DFT results

At the LDA level, AlB$_{2}$N$_{2}$P (space group P3m1) (-0.75% (0001) biaxial strain) shows a volume of 9.2 Å³/atom.
According to PBEsol, CuAl$_{3}$ (space group I4/mmm) has a volume of 14.8 Å³/atom.
Measurements on WC (P-6m2) at ambient pressure find a volume of 10.32 Å³/atom (diffraction). According to RPBE, hexagonal WC (space group P-6m2) (at 7.5 GPa) has a volume of 10.5 Å³/atom.
At the PET-OMAD-S (machine-learned potential) level, YScSb$_{2}$ (space group P4/mmm) shows a volume of 26.7 Å³/atom.
According to SevenNet-0 (machine-learned potential), LiZnSb (space group P4/nmm) has a volume of 21.5 Å³/atom.
According to PBE, TiRu$_{2}$Al (space group P4/mmm) has a volume of 14.1 Å³/atom.
According to EAM (force field), TiAg$_{2}$Al (space group P4mm) has a volume of 17.3 Å³/atom.
At the optB88-vdW level, CaCd (space group R-3m) shows a volume of 28.2 Å³/atom.
Measurements on HgF2 (Fm-3m) at ambient pressure find a volume of 14.17 Å³/atom (diffraction). According to r2SCAN, fluorite-type HgF$_{2}$ (at 1.5 GPa) has a volume of 14.1 Å³/atom.
In the lab, CsF (Fm-3m) at ambient pressure shows a volume of 27.11 Å³/atom (diffraction). At the r2SCAN level, NaCl-type CsF (at 6 GPa) shows a volume of 23.3 Å³/atom.
According to r2SCAN, NbSiC$_{2}$ (space group R3m) has a volume of 12.3 Å³/atom.
At the SevenNet-0 (machine-learned potential) level, TiNb2CN2 (space group P-6m2) shows a volume of 11.0 Å³/atom.
At the PET-OMAD-S (machine-learned potential) level, Hf4SiGe3S4 (space group I-42m) shows a volume of 16.7 Å³/atom.
According to PET-OMAD-S (machine-learned potential), HfAu$_{2}$Zn (space group Fm-3m) has a volume of 17.1 Å³/atom.
In experiments on Ca3Al2Si2 (Immm), the volume is 23.85 Å³/atom (diffraction). At the PBEsol level, Ca$_{3}$Al$_{2}$Si$_{2}$ (space group Immm) shows a volume of 23.8 Å³/atom.
At the r2SCAN level, Pb$_{2}$CdTe$_{3}$ (space group P-3m1) shows a volume of 32.5 Å³/atom.